DFT results

monoclinic tin tungsten oxide (SnWO5) (Pm, no. 6) (-3.6% uniaxial strain along [001]) was studied in SevenNet-l3i5 (machine-learned potential), where its V/N equals 13.9 Å³/atom.

Within SevenNet-0 (machine-learned potential), orthorhombic SZO (SrZrO3) (Imma, no. 74) is found to have a V/N of 14.4 Å³/atom. In the lab, SrZrO3 (Pnma) shows a volume of 13.79 Å³/atom (diffraction).

trigonal Al3P2As (P3m1, no. 156) was studied in rSCAN, where its V/N equals 21.3 Å³/atom.

In3GaAlSb5 (Cm) (+1% uniaxial strain along [100]) was studied in DFT-PBE, where its V/N equals 34.0 Å³/atom.

Within PET-OMat-S (machine-learned potential), orthorhombic magnesium tin selenide (MgSnSe2) (Pmn21, no. 31) (remark: doubtful: the cell's symmetry or starting geometry may have kept it from a lower structure) is found to have a V/N of 30.5 Å³/atom.

Within GFN1-xTB (tight binding), monoclinic zirconium triselenide (ZrSe3) (P21/m, no. 11) is found to have a V/N of 22.0 Å³/atom. In experiments on ZrSe3 (P21/m), the volume is 23.89 Å³/atom (diffraction).

Within Vashishta (force field), indium phosphide (InP) (-0.75% uniaxial strain along [110]) is found to have a V/N of 25.2 Å³/atom. Measurements on unstrained InP (F-43m) find a volume of 25.27 Å³/atom (diffraction).

orthorhombic intermetallic NbCoCu (Imma, no. 74) (-1.2% uniaxial strain along [001]) was studied in PET-OMat-S (machine-learned potential), where its V/N equals 13.3 Å³/atom.

Within PET-OMAD-S (machine-learned potential), rhombohedral nickel tin arsenide (NiSnAs2) (R3m, no. 160) (+1% uniaxial strain along [11-20]) is found to have a V/N of 22.4 Å³/atom.

Within PBE+D3(BJ), triclinic indium gallium aluminum phosphide (In2GaAlP4) (P1, no. 1) (P1 order with 50% unlike pairs) is found to have a V/N of 22.9 Å³/atom.

trigonal NbMo3S4Se4 (P3m1, no. 156) was studied in PBE+D3(BJ), where its V/N equals 18.7 Å³/atom.

Within MEAM (force field), B2 CoFe is found to have a V/N of 11.7 Å³/atom. Measurements on it find a volume of 11.66 Å³/atom (diffraction).

Within DFT-PBE, Sn2Ge5Si (Pm) (+4.5% uniaxial strain along [100]) is found to have a V/N of 27.2 Å³/atom.

Within SCAN, cubic double perovskite Ba2CaMoO6 (+1.5% biaxial strain in the (001) plane) is found to have a V/N of 15.1 Å³/atom. Experiment gives unstrained Ba2CaMoO6 (Fm-3m) a volume of 14.71 Å³/atom (diffraction).

hexagonal intermetallic Co2AgPd (P-6m2, no. 187) was studied in DFT-PBE, where its V/N equals 14.0 Å³/atom.

fluorite-type PtGa2 (Fm-3m) was studied in PET-OMat-S (machine-learned potential), where its V/N equals 18.2 Å³/atom. Experimentally, it has a volume of 17.21 Å³/atom (diffraction).